First-principles data

* CsRbS (R-3m): vdW-DF (remark: doubtful) hole mass (harmonic mean over directions) 2.901 m_e
* Hf2SiN (P6_3/mmc): hybrid DFT (HSE06) energy of formation -1.1 eV per atom
* Mn2CoGa (F-43m), under biaxial strain of +0.8% in the (111) plane: DFT (r2SCAN) net moment 2.0 μB per atom [lab value: unstrained Mn2CoGa (F-43m): saturation moment per atom 0.495 μB (polycrystal, 5 K, SQUID)]
* AgSn2Bi3 (Cc): DFT (r2SCAN) density of states within about 0.4 eV of the Fermi level 0.188 states/eV per atom
* AuNiO2 (P63/mmc): r2SCAN-L volume 12 Å³ per atom
* MgPdNiIn (F-43m): DFT (r2SCAN) volume 16 Å³ per atom
* Ga3N2As (P3m1), +2% equibiaxial strain in (10-10), other strain components zero: mBEEF density of states within about 0.4 eV of the Fermi level 0.088 states/eV per atom
* MnCo (Pmma), P = 4 GPa: HSE12 lowest optical phonon at the zone centre (negative if imaginary) 165.0 cm⁻¹